Simulation summary

SbVSe4, two-dimensional crystal, uniaxial strain of -1.6% in the sheet plane, transverse to the shortest primitive vector; DFT-PBEsol; lateral strain ε_lat (in-plane): 1.288 %
tetragonal CoIn3 (space group P4_2/mnm), (001) in-plane biaxial strain of +1.5%, no out-of-plane cell relaxation; PET-OMAD-S (machine-learned potential); strain energy E_s: 5.290 meV per atom; avg. in-plane stress (+ = tension): 2.717 GPa
trigonal Zn3SeTe2 (space group P3m1); PET-OMAD-S+D3(BJ) (machine-learned potential); VRH shear modulus G: 25.07 GPa; E_Hill: 65.75 GPa; c11: 93.81 GPa; c12: 46.35 GPa; c13: 31.49 GPa; c33: 116.7 GPa
zinc-blende SiGe; revPBE; theoretical lowest direct band-gap energy E_dir: 1.672 eV
W2MoSi6 (space group C222); revPBE; average volume per atom: 13.7 Å³ per atom
rhombohedral Cu3TeS3Cl (space group R3m), (10-10) in-plane biaxial strain of -0.8%; CHGNet 0.3.0 (machine-learned potential); strain energy E_s: 0.163 meV per atom; avg. in-plane stress (+ = tension): -0.216 GPa
rhombohedral Ti5C2N3 (space group R-3m), using the Zr5C2N3 cell parameters; DFT (LDA); density of states N(E) averaged over approximately E_F ± 0.2 eV: 0.467 states/eV per atom
trigonal TiNb2N3 (space group P-3m1); MACE-MPA-0 (machine-learned potential) (remark: without LO-TO splitting); top zone-centre optical mode: 532 cm-1
orthorhombic La3NbO7 (space group Cmcm), (001) in-plane biaxial strain of -1.2%; PET-OMat-S (machine-learned potential); strain energy E_s: 3.182 meV per atom; avg. in-plane stress (+ = tension): -2.834 GPa
rhombohedral CrMnTe2 (space group R3m); DFT-PBE (remark: doubtful: the average over energy may be far from the value at the Fermi level itself, and can even change the other way); spin polarisation near the Fermi level: 83.76 %
monoclinic ScInAlN3 (space group Cm), Cm site ordering, fraction of unlike pairs = 29%; DFT-PBE; hole eff. mass (directional harmonic avg.): 0.643 mₑ; ΔE relative to the Cc configuration: -1.232 meV per atom
cubic BaTaO3 (space group Pm-3m); DFT-PBE; average volume per atom: 14.0 Å³ per atom
orthorhombic NaSi2N3 (space group Cmc2_1), uniaxially strained by -1.6% along [010]; DFT-HSE06; theoretical energy gap: 5.81 eV
klockmannite CuSe (space group P6_3/mmc), uniaxially strained by -2% along [0001]; DFT-PBEsol; theoretical energy gap: 0.00 eV
VReS2Te2 (space group P-6m2), +1% biaxial strain in the (0001) plane; PBE+D3(BJ); out-of-plane strain normal to (0001): -0.481 %
Ta2NbW3 (space group Cmmm), +2% biaxial strain in the (001) plane; DFT-r2SCAN; unit-cell edge length a: 3.290 Å; unit cell dimension b: 4.690 Å; c-axis lattice parameter: 13.33 Å; mass density: 16.25 g/cc; average distance from each atom to its closest neighbor: 2.762 Å; minimum first-shell coordination distance d_min of Ta: 2.760 Å
nevskite (BiSe); GFN1-xTB (tight binding); average volume per atom: 26.7 Å³ per atom; vs experiment: BiSe (Fm-3m): volume = 26.87 Å³/atom (diffraction)
TiSiC2 (space group Cm), at 6 GPa; DFT-r2SCAN; hole eff. mass (directional harmonic avg.): 0.806 mₑ
3R-CuInO2; SevenNet-l3i5 (machine-learned potential); average volume per atom: 14.2 Å³ per atom; vs experiment: volume = 13.60 Å³/atom (diffraction)
paraelectric LiNbO3 (space group R-3c); DFT-PBE; theoretical lowest direct band-gap energy E_dir: 2.708 eV; vs experiment: LiNbO3 (R3c): smallest direct gap = 3.9 eV (single crystal, 298 K, direct transition)
tetragonal Cd2HgS3 (space group I-4m2), (001) in-plane biaxial strain of -2%; DFT-PBEsol (remark: without LO-TO splitting); top zone-centre optical mode: 292 cm-1
triclinic Te2Se7 (space group P1); PET-OMAD-S (machine-learned potential); bulk modulus K: 30 GPa
monoclinic GeSi4C5 (space group Cm), at 4 GPa; HSE06@PBE; theoretical energy gap: 2.31 eV
hexagonal CoCu (space group P-6m2); optB88-vdW; density of states N(E) averaged over approximately E_F ± 0.2 eV: 1.032 states/eV per atom; Fermi velocity averaged over the Fermi surface: 3.046 10⁵ m/s; spin polarisation near the Fermi level: -66.40 %; largest atomic spin magnetic moment: 1.513 μB